Calculated properties

- FrRuCl6 [R-3, #148]: hybrid DFT (HSE06) (remark: not the ground state) magnetic moment 0.38 μ_B/atom
- NaMoCl6 [R-3, #148], +3% uniaxial strain along [0001], other dimensions held: OFR2 magnetic moment 0.12 μ_B/atom
- FePtF6 [R-3, #148]: hybrid DFT (HSE06) magnetic moment 0.50 μ_B/atom
- AlB2-type MnB2 [P6/mmm]: PBEsol+SOC magnetic moment 0.00 μ_B/atom [experiment: saturation moment per atom = 0.19 μB (per Mn atom, corrected for Mn3B4 impurity)]
- Co2FeAl [Fm-3m, #225], -2% biaxial strain in the (001) plane: rMS-RPBEl magnetic moment 1.25 μ_B/atom [experiment: unstrained Co2FeAl (Heusler, Fm-3m): saturation moment per atom = 1.3 μB]
- Nb3Fe3Ni3In2Ga [Imm2, #44]: DFT (r2SCAN) magnetic moment 0.50 μ_B/atom
- SrCuO6I [P312, #149], -0.75% uniaxial strain along [1-100]: DFT (PBEsol) (remark: doubtful: two programs disagree under PBEsol) magnetic moment 0.22 μ_B/atom
- FePt2Hg [P4/mmm]: PBEsol+SOC magnetic moment 0.89 μ_B/atom
- Zr6Cr3IrPt2 [Cmmm, #65]: DFT (PBEsol) (remark: doubtful: it relaxed to a cell whose proportions differ from the given one's by over 8%) magnetic moment 0.14 μ_B/atom
- PtNi5 [P-6m2, #187]: revTPSS magnetic moment 0.61 μ_B/atom
- Ba2LaRuO6 [R-3, #148], +2% uniaxial strain along [0001], other dimensions held: B1WC (remark: not the ground state) magnetic moment 0.30 μ_B/atom
- RuNiMgGa [F-43m, #216], on the lattice of RuNiZnGa: LAK magnetic moment 0.00 μ_B/atom
- MgMoCl6 [R-3]: hybrid DFT (HSE06) magnetic moment 0.25 μ_B/atom
- Mn2CoGa [F-43m, #216], +1.6% biaxial strain in the (111) plane: LAK magnetic moment 2.01 μ_B/atom [experiment: unstrained Mn2CoGa (F-43m): saturation moment per atom = 0.525 μB (5 K, magnetometry)]
- Ag2Pd2Ni [P2/m]: hybrid DFT (HSE06) magnetic moment 0.21 μ_B/atom
- Mn2InSn [P4/mmm]: DFT (PBEsol) (remark: not the ground state) magnetic moment 1.47 μ_B/atom